compound & symmetry & system & method & result & expt. \\
\hline
Cd₆SSeTe₄ & P3, No. 143 & +2.4% uniaxial deformation along [11̄00] & r2SCAN meta-GGA & a-axis length 7.918 Å; c-axis length 7.337 Å; density ρ 5.502 g/cm3; mean NN distance 2.693 Å; shortest S–neighbor distance in the first coordination shell 2.559 Å; longest S–X distance (X = first-shell neighbor) 2.612 Å & - \\
niobia & No. 59 & (010) biaxial strain, ε = +2.25% & DFT-LDA & volume 13.9 A^3/atom & unstrained Nb2O5 (C2/c): volume = 11.91 Å³/atom (diffraction) \\